DFT results

With rSCAN, we obtain for Ti4C3N [R-3m] (+1.5% biaxial strain in the (0001) plane, other dimensions held) a N(E) within ~0.2 eV of E_F of 0.193 states/eV per atom.

Calculations on In₂SbAs [No. 115] with DFT (PBE) yield an a of 4.540 Å, a c-axis lattice parameter of 6.407 Å, a theoretical density of 5.361 g/cm³, a mean NN distance of 2.749 Å, a d_min(Sb–first shell) of 2.840 Å and a largest Sb–ligand distance in the first coordination shell of 2.840 Å.

With RPBE, we obtain for HfN (hafnium(III) nitride) [No. 186] a bulk modulus of 180 GPa. In experiments on HfN (Fm-3m), the bulk modulus is 260 GPa.

With DFT (PBEsol), we obtain for MgZn₃O₄ [No. 8] (under biaxial strain of +2.4% in the (100) plane, other dimensions fixed) a calculated smallest valence-to-conduction band gap at the same k-point of 1.184 eV. Measurements on Mg0.25Zn0.75O (alloy, wurtzite, P63mc) find a band gap of 3.8 eV (film, 300 K, optical absorption).

Calculations on tr6-calcium disilicide with TPSS yield a N(E) within ~0.2 eV of E_F of 0.164 states/eV per atom.

With bond-order (force field), we obtain for Cd2SeTe [P-4m2] a Debye temperature (elastic) of 190.8 K.

Calculations on ZrGe₃O₈ [No. 6] with rSCAN (remark: doubtful: it includes the strain energy of another functional's geometry) yield a ΔH_f of -2.17 eV atom⁻¹.

With HSE06 hybrid DFT, we obtain for CaCdGeP₂ [No. 186] (uniaxial [11-20] strain of -2%) a calculated energy band gap of 0.25 eV.

Calculations on Ti₂ZrMoS₈ [No. 12] with GFN1-xTB (tight binding) (remark: without LO-TO splitting) yield a highest phonon wavenumber at q = 0 (without LO–TO splitting) of 338 cm^-1.

Calculations on In4GaAlP6 [Cm] with DFT (PBEsol) yield an a of 17.69 Å, a b-axis lattice constant of 4.049 Å, a c-axis lattice parameter of 8.098 Å, a theoretical density of 4.364 g/cm³, a mean NN distance of 2.458 Å and a β (conventional cell) of 103.2 °.

Calculations on YCo₂ [No. 227] (lattice parameters set to ZrCo₂ values) with DFT (PBEsol) yield a maximum site-projected spin moment of 0.000 Bohr magnetons.

With DFT (PBEsol), we obtain for Bi₄SeS [No. 7] an a of 7.267 Å, a b-axis lattice constant of 11.81 Å, a c-axis lattice parameter of 4.110 Å, a theoretical density of 9.285 g/cm³, a mean NN distance of 2.812 Å and a β (conventional cell) of 106.3 °.

Calculations on ZrTi₃NbN₅ [No. 107] (under biaxial strain of +2.4% in the (001) plane) with rev-vdW-DF2 yield a N(E) within ~0.2 eV of E_F of 0.446 states/eV per atom, a ΔE vs. the undeformed cell of 22.65 meV/atom and an average of the two in-plane principal stresses (tension taken as positive) of 13.57 GPa.

Calculations on BaLaFe₂O₅ [No. 51] with PBE+U yield a volume of 14.2 Å³/atom.

With PET-OMat-S (machine-learned potential), we obtain for GePb₂C₂ [No. 160] (remark: doubtful: it includes the strain energy of another functional's geometry) a ΔH_f of 0.83 eV atom⁻¹.

Calculations on GaAs [P63mc] (on the lattice of GaP) with HSE06 hybrid DFT yield a calculated smallest valence-to-conduction band gap at the same k-point of 1.706 eV. Experiment gives unstrained GaAs (cubic, F-43m) a band gap of 1.42 eV (direct).